ordered GaP0.25Sb0.75 in Amm2 was studied in DFT (PBEsol) (remark: doubtful), where its elastic Debye temperature equals 271.8 K.

Within DFT (PBE), Y2SSe2 in P-6m2 is found to have an elastic Debye temperature of 209.9 K.

Within rev-vdW-DF2, CsSrBrCl2 in P4mm is found to have an elastic Debye temperature of 167.6 K.

ScAl2In3N6 in P2/m was studied in PET-OMat-S (machine-learned potential), where its elastic Debye temperature equals 595.2 K.

Measurements on SrSi2 (P4332) find a Debye temperature of 380 K (polycrystal, from elastic constants, quoted from Hashimoto et al.). Within DFT (PBEsol), SrSi2 in P-3m1 is found to have an elastic Debye temperature of 369.6 K.

Within DFT (PBE), B4N2PAs in P3m1 is found to have an elastic Debye temperature of 915.4 K.

Within DFT (PBEsol), Ge4S2SeTe in Cm is found to have an elastic Debye temperature of 216.1 K.

Fe2CoPd in Pmma was studied in PET-OMat-S (machine-learned potential), where its elastic Debye temperature equals 349.4 K.

Within PET-OMAD-S (machine-learned potential), Sn8Ge4Pb3Si in P3m1 is found to have an elastic Debye temperature of 179.4 K.

Within PET-OMat-S (machine-learned potential), TaNbWCo9 in R3m is found to have an elastic Debye temperature of 467.1 K.

Within SevenNet-l3i5 (machine-learned potential), Ag2Sb2Te3Se in I4/mmm is found to have an elastic Debye temperature of 174.9 K.

Within WC, SiGe3 in P-4m2 is found to have an elastic Debye temperature of 385.2 K.

Within PET-OMat-S (machine-learned potential), NaAgP4Bi2Se12 in P1 is found to have an elastic Debye temperature of 133.8 K.

Within DFT (PBEsol), CsRbS3 in Cmc2_1 is found to have an elastic Debye temperature of 162.3 K.

AlInP2 in P-4m2 was studied in DFT (PBEsol), where its elastic Debye temperature equals 375.4 K.

Within SevenNet-0 (machine-learned potential), HfNb2Zr2N5 in Cm is found to have an elastic Debye temperature of 469.9 K.

BaCaSn2O6 in Fm-3m was studied in MACE-MPA-0 (machine-learned potential), where its elastic Debye temperature equals 515.0 K.

Within DFT (PBEsol), L12 Ni3Pd in Pm-3m is found to have an elastic Debye temperature of 452.2 K.

Within DFT (PBE), GaVC2 in P63mc is found to have an elastic Debye temperature of 498.5 K.

B3N2P in P3m1 was studied in DFT (PBEsol), where its elastic Debye temperature equals 1262 K.

HfTaTiRuO8 in P-1 was studied in SevenNet-0 (machine-learned potential), where its elastic Debye temperature equals 456.3 K.

Within MACE-MPA-0 (machine-learned potential), Cu5SbAsO10 in P1 is found to have an elastic Debye temperature of 303.9 K.

Within DFT (PBEsol), Ti2MnCo in P4/mmm is found to have an elastic Debye temperature of 493.7 K.

MgAs2O6 in C2/m was studied in PET-OMat-S (machine-learned potential), where its elastic Debye temperature equals 414.9 K.

Zr3NbB8 in P6/mmm was studied in PET-MAD-S 1.6 (machine-learned potential), where its elastic Debye temperature equals 834.9 K.

Sr4ZrTi3O12 in Im-3m was studied in SevenNet-0+D3(BJ) (machine-learned potential), where its elastic Debye temperature equals 625.1 K.

In experiments on CuInS2 (I-42d), the Debye temperature is 273 K (T -> 0 K). Within SevenNet-0+D3(BJ) (machine-learned potential), CuInS2 in Ama2 is found to have an elastic Debye temperature of 219.0 K.

TeSe in C2 was studied in MACE-MPA-0+D3(BJ) (machine-learned potential) (remark: doubtful: it relaxed to a cell whose proportions differ from the given one's by over 8%), where its elastic Debye temperature equals 139.7 K.

Within DFT (PBEsol), B2SbAs in P-4m2 is found to have an elastic Debye temperature of 551.3 K.

LuAl3O6 in Cm was studied in MACE-MPA-0+D3(BJ) (machine-learned potential), where its elastic Debye temperature equals 562.8 K.

Y3InP3N in P4/mmm was studied in SevenNet-0 (machine-learned potential), where its elastic Debye temperature equals 356.6 K.

Within MACE-MPA-0 (machine-learned potential), Ti3GeAs4O2 in P1 (remark: doubtful) is found to have an elastic Debye temperature of 174.3 K.